## MgPo (F-43m, no. 216)
r2SCAN+rVV10 results
calculated minimum direct band gap: 1.74 eV

## Zr<sub>3</sub>InC<sub>4</sub> (Pm-3m, no. 221)
isotropic Eliashberg theory in r2SCAN results
isotropic Eliashberg T<sub>c</sub> (r2SCAN, SOC-corrected where applicable): 0.0 K

## Ga<sub>2</sub>SiTe (I-42d, no. 122)
HSEsol results
remark: without LO-TO splitting
ω<sub>max</sub>(Γ): 417 cm^-1

## ZnGa2GeN4 (Pmn21), carriers: electrons
a thermal average over PBEsol's bands (fitted to HSE06's) results
conduction-band conductivity mass m*<sub>σ</sub> based on HSE06 band energies: 0.217 m₀

## NbI<sub>2</sub>Br<sub>2</sub> (Immm, no. 71)
AMSET without the carriers' screening of phonons (r2SCAN's bands fitted to HSE06's, with spin-orbit coupling) results
μ<sub>h</sub> (AMSET, 900 K): 1 cm2/V·s
p-type PF_max (AMSET, 900 K): 7.3 μW/(cm K²)
AMSET-predicted Seebeck coefficient α at n<sub>h</sub> = 10¹⁹ cm⁻³ and T = 900 K: 641 μV/K
maximum p-type thermoelectric figure of merit at 900 K (assumed κ<sub>L</sub>): 0.57
AMSET hole mobility along the second-best axis at 900 K: 1 cm2/V·s
hole POP scattering rate at 900 K (undoped crystal): 451.0 per ps

## Na<sub>2</sub>Se<sub>2</sub> (P6<sub>3</sub>/mmc, no. 194)
r2SCAN results
volumetric mass density: 3.37 g/cm3
E<sub>hull</sub> (compound itself excluded from the hull): -16 meV per atom
cohesive energy (E<sub>coh</sub>): 2.81 eV per atom
experiment: density 3.35 g/cm³ (Li2O2 type)

## Mg<sub>2</sub>ZnN<sub>2</sub> (I4/mmm, no. 139)
HSE06 results
κ<sub>L</sub> along a at room temperature (HSE06, BTE): 47.76 W/(m K)
κ<sub>lat</sub> along the b axis at room temperature from the phonon Boltzmann equation in HSE06: 47.76 W/(m K)
phonon thermal conductivity along c at room temperature from Boltzmann transport calculations with the HSE06 hybrid functional: 46.35 W/(m K)
phonon MFP at 50% of cumulative κ<sub>L</sub> at room temperature from the HSE06 Boltzmann transport equation: 99.0 nm
orientation-averaged phonon thermal conductivity at room temperature excluding phonon-isotope scattering (BTE with the HSE06 hybrid functional): 55.20 W/(m K)
Γ<sub>4ph</sub>/Γ<sub>total</sub> of heat-carrying modes (300 K, BTE, HSE06): 4.8 %

## wurtzite CdO
r2SCAN results
mean atomic volume: 16.2 A^3/atom
experiment: CdO (Fm-3m): volume 12.94 Å³/atom (diffraction)

## Sm(CO<sub>3</sub>)(OH) (P2<sub>1</sub>2<sub>1</sub>2<sub>1</sub>, no. 19)
r2SCAN+rVV10 results
B<sub>0</sub>: 83 GPa

## Fe<sub>4</sub>CoAl<sub>2</sub> (R-3m, no. 166)
phonons alone in PBEsol, with the spins held in order, at 300 K results
electron mean free path due to electron-phonon scattering at room temperature: 5.4 nm
intrinsic (phonon-limited) resistivity ρ at room temperature: 31.14 μΩ cm

## HoPO<sub>4</sub> (I4<sub>1</sub>/amd, no. 141)
r2SCAN+rVV10 results
mean atomic volume: 11.7 A^3/atom
experiment: volume 11.86 Å³/atom (diffraction)

## ZnCoFe<sub>4</sub>O<sub>8</sub> (R3m, no. 160), temperature: 300
HSE06 results
Γ<sub>4ph</sub>/Γ<sub>total</sub> of heat-carrying modes (300 K, BTE, HSE06): 5.2 %
phonon MFP at 50% of cumulative κ<sub>L</sub> at room temperature from the HSE06 Boltzmann transport equation: 121.5 nm

## CrCo<sub>3</sub> (P-6m2, no. 187)
r2SCAN results
mean atomic volume: 10.8 A^3/atom

## InP
r2SCAN results
EPC constant λ at a p-type doping level of 0.05 holes/atom (r2SCAN): 0.173
r2SCAN ω<sub>ln</sub> for hole doping of 0.05 per atom: 15.6 meV
r2SCAN superconducting transition temperature from anisotropic theory with 0.05 holes per atom: 0.0 K
r2SCAN T<sub>c</sub> for p-type doping of 0.05 holes per atom: 0.0 K

## CsAcNb2O7 (P4/mmm)
r2SCAN results
ΔH<sub>f</sub>: -3.12 eV per atom

## In5Bi3 (I4/mcm)
r2SCAN results
volumetric mass density: 8.63 g/cm3
E<sub>hull</sub> (compound itself excluded from the hull): 100 meV per atom
cohesive energy (E<sub>coh</sub>): 2.32 eV per atom
density of states at the Fermi level: 0.49 per eV per atom